Calculated properties

At the HSE06 level, the barium cadmium tungsten oxide Ba₂CdWO₆ (I4/m) (at 4 GPa) shows a lowest zone-center optical phonon frequency (negative if imaginary) of 41.12 cm⁻¹.
According to PET-OMAD-S (machine-learned potential), the copper hafnium phosphide Cu₂HfP₂ (P-3m1) has a bulk modulus B of 139 GPa.
At the PBEsol level, Sc₂O₂ClI (P4mm) shows a lowest zone-center optical phonon frequency (negative if imaginary) of -41.01 cm⁻¹, a mean clamped-ion dielectric constant of 5.183, a direction-averaged n(0) of 2.276 and a signed birefringence (nε − nω) of -0.378.
According to PBEsol, BaPtZn3 (I4mm) (remark: without LO-TO splitting) has an ω_max(Γ) of 172 cm⁻¹.
At the r2SCAN level, the titanium zirconium nitride TiZr₅N₆ (P4/mmm) shows a mean atomic volume of 11.7 A^3/atom.
Experimentally, RbLaS2 (R-3m) has a volume of 30.54 Å³/atom (293 K, diffraction). According to r2SCAN, RbLaS2 (P-3m1) has a mean atomic volume of 31.2 A^3/atom.
According to PBEsol, intermetallic SrMoIr (P4/nmm) (remark: without LO-TO splitting) has an ω_max(Γ) of 264 cm⁻¹.
According to HISS, La2YMoO6 (P1) (remark: not the ground state) has a calculated energy gap of 3.59 eV.
At the AM05 level, the silver titanium fluoride Ag₂TiF₆ (P-31m) (remark: without LO-TO splitting) shows an ω_max(Γ) of 578 cm⁻¹.
According to HSE06, ordered In₀.₂₅Al₀.₇₅P (P3m1) ([0001], [1-100] shear strain component = +6.75%) has a calculated minimum direct energy gap of 2.436 eV.
At the PET-OMat-S (machine-learned potential) level, the calcium lead sulfide Ca₃PbS₄ (P4/mmm) shows a formation energy from the elements of -1.74 eV per atom.
According to PBEsol, Zn₅S₂SeTe₂ (R3m) (+0.5% uniaxial strain parallel to [1-100]) has a lowest zone-center optical phonon frequency (negative if imaginary) of 32.86 cm⁻¹.